With rVV10, we obtain for GeH3Cl in Cmc21 (at 2 GPa) (remark: without LO-TO splitting) a maximum zone-center phonon frequency (no LO-TO splitting) of 2172 cm⁻¹.
With PET-OMat-S (machine-learned potential), we obtain for Ni2GeSi in Pmc21 (-0.8% uniaxial strain along [100]) a mean atomic volume of 13 Å³ per atom.
Calculations on Fe₂Ni₃Ge in P3̄m1 (at 3 GPa) with r2SCAN yield a total magnetic moment per atom of 1.1 μB/atom.
With SevenNet-l3i5 (machine-learned potential), we obtain for Mg₂GaVO₆ in R3 a mean atomic volume of 10 Å³ per atom.
With GW (G₀W₀@HSE06), we obtain for Al4TeSe5 in C2 a calculated smallest valence-to-conduction band gap at the same k-point of 2.197 eV and an optical transition energy (median) of 5.817 eV.
With PBE+U, we obtain for K₂LiNiF₆ in Fm3̄m an E_form of -2.7 eV atom⁻¹.
Calculations on C₁₈H₁₀Cl₂ in P1̄ (at 6 GPa) with DD-PBE0 yield a calculated Eg of 1.7 eV.
With HSE06+D3, we obtain for BiAsSe₃ in R3m a calculated smallest valence-to-conduction band gap at the same k-point of 0.868 eV.
With LAK, we obtain for Ba₂Ag₄InSi₃ in P4̄m2 an average DOS within approximately ±0.2 eV of the Fermi level of 0.495 states/eV per atom.
With r2SCAN, we obtain for Ga2B2P3Sb in R3m (+1.5% biaxial strain in the (0001) plane) a mean atomic volume of 18 Å³ per atom.
Calculations on CrB2 in R-3m (-1.2% biaxial strain in the (10-10) plane) with OFR2 yield a mean atomic volume of 8 Å³ per atom. In the lab, unstrained CrB2 (P6/mmm) shows a volume of 7.82 Å³/atom (diffraction).
With CHGNet 0.3.0 (machine-learned potential), we obtain for K2NiF4-type Ca₂GeO₄ in I4/mmm (-0.75% biaxial strain in the (100) plane) a mean atomic volume of 12 Å³ per atom. In experiments on unstrained Ca2GeO4 (Pnma), the volume is 14.46 Å³/atom (295 K, diffraction).
Calculations on LiYO₂ in P4/nmm with r2SCAN+D3(BJ) yield a mean atomic volume of 12 Å³ per atom. Experiment gives LiYO2 (P21/c) a volume of 12.87 Å³/atom (diffraction).
Calculations on Mg2HgS2Te in Cmc21 with PET-OMat-S (machine-learned potential) yield an E_form of -0.9 eV atom⁻¹.
With v2-sregTM, we obtain for B2 NiMn (+2% uniaxial strain along [001], other dimensions held) a total magnetic moment per atom of 2.2 μB/atom.
Calculations on Ag7Cu in Fmmm with PBEsol yield a lattice parameter a of 5.669 angstrom, a cell length b of 8.036 angstrom, a length of lattice vector c of 11.27 angstrom, a theoretical density of 10.59 g/cc and an average nearest-neighbor distance of 2.771 angstrom.
With r2SCAN, we obtain for ordered K₀.₅Na₀.₅TaO₃ in Amm2 (remark: doubtful: it includes the strain energy of another functional's geometry) an E_form of -2.9 eV atom⁻¹.
Calculations on ordered Ga₂.₅Al₀.₅NSb₂ in C2 with PET-MAD-S 1.6 (machine-learned potential) yield a B0 of 71 GPa.
Calculations on MnCr₆Ga₆ in Immm with PBEsol yield a mean atomic volume of 14 Å³ per atom.
Calculations on TiGaCl₆ in R3̄ with LDA yield an average DOS within approximately ±0.2 eV of the Fermi level of 0.313 states/eV per atom, a modulus of rigidity (Hill average) of 30.57 GPa, an E_VRH of 74.83 GPa, a C11 of 77.80 GPa, a C12 of 18.53 GPa and a C13 of 31.35 GPa.
With MACE-MPA-0 (machine-learned potential), we obtain for MnCoGe in P6₃/mmc (-2.25% uniaxial strain along [11-20]) a ΔE vs. the undeformed cell of 4.805 meV per atom and an axial stress under uniaxial loading (tensile positive) of -5.378 GPa.
Calculations on IrCo₈ in I4/mmm with PET-OMat-S (machine-learned potential) yield an E_form of 0.0 eV atom⁻¹.
With PBEsol, we obtain for ErZrBi in P4/nmm (at 6 GPa) a lattice parameter a of 4.288 angstrom, a length of lattice vector c of 7.977 angstrom, a theoretical density of 10.59 g/cc, an average nearest-neighbor distance of 3.054 angstrom, a minimum first-shell coordination distance d_min of Er of 3.076 angstrom and a longest center-to-vertex distance in the Er coordination polyhedron of 3.442 angstrom.
Calculations on SrCuSCl in P4/nmm with LDA+SOC yield a calculated smallest valence-to-conduction band gap at the same k-point of 0.842 eV.
With PBEsol+DMFT, we obtain for Sr2HfMoO6 in Fm-3m a largest paramagnetic-state d-shell local moment at long times of 1.553 μ_B, a largest equal-time local magnetic moment of any d shell of 2.061 μ_B and a quasiparticle mass enhancement factor m*/mb of 3.328.
Calculations on PdCu4In in F-43m with LDA yield a calculated Eg of 0.0 eV.
With HSE06+D3(BJ), we obtain for C₅H₈N₄O₄ in Cc a calculated Eg of 5.0 eV.
With PET-OMat-S (machine-learned potential), we obtain for ordered AlP₀.₆₂₅As₀.₃₇₅ in Amm2 (on the lattice of Al8P5Sb3) a B0 of 49 GPa.
With RPA@r2SCAN, we obtain for ZrGe₂ in P4/nmm a relative energy E_rel (reference: P6222 structure) of 139.2 meV per atom.
Calculations on Cr₄N in Pm3̄m with PBEsol yield an E_form of -0.2 eV atom⁻¹.
With PET-OMat-S+D3(BJ) (machine-learned potential), we obtain for Sc₄S₂TeSeCl₄ in Cm a lowest ω_opt(Γ) (< 0 if imaginary) of 25.90 cm⁻¹.
With HLE17, we obtain for Mg₇Bi₂ in P3̄1m (remark: doubtful) an average DOS within approximately ±0.2 eV of the Fermi level of 0.451 states/eV per atom.